K₂MnSnP (space group P4̄2m)
functional: r²SCAN
volume: 28.5 Å³/atom

orthorhombic La₂Ti₂O₇ (space group Cmc2₁)
functional: r²SCAN
volume: 12.7 Å³/atom
experiment: La2Ti2O7 (P21): volume 12.65 Å³/atom (diffraction)

Li₅SbS₄ (space group R3̄m)
functional: r²SCAN
volume: 17.9 Å³/atom

LuAgSe2 (space group R3m)
functional: r²SCAN
volume: 26.4 Å³/atom

Rb2MoBr6 (space group Fm-3m)
functional: r2SCAN+U+rVV10
volume: 31.8 Å³/atom

CrCl3 (space group P63/mcm)
functional: r2SCAN+U
volume: 25.6 Å³/atom
experiment: CrCl3 (P3212): volume 22.60 Å³/atom (diffraction)

KCoO2 (space group Pna21)
functional: r2SCAN+U
volume: 15.3 Å³/atom
experiment: KCoO2 (P4/nmm): volume 14.36 Å³/atom (diffraction)

MoB₃P₅ (space group P3m1)
functional: r²SCAN
volume: 13.2 Å³/atom

LiAlTe₂ (space group P3m1)
functional: r²SCAN
volume: 30.0 Å³/atom

TlSnSbO6 (space group P-421m)
functional: r2SCAN+rVV10
volume: 12.6 Å³/atom

SrCd₂P₂ (space group P3̄m1)
functional: GGA-PBE
volume: 24.3 Å³/atom

Ca₂InGa₂ (space group P4/mbm)
functional: GGA-PBE
volume: 25.4 Å³/atom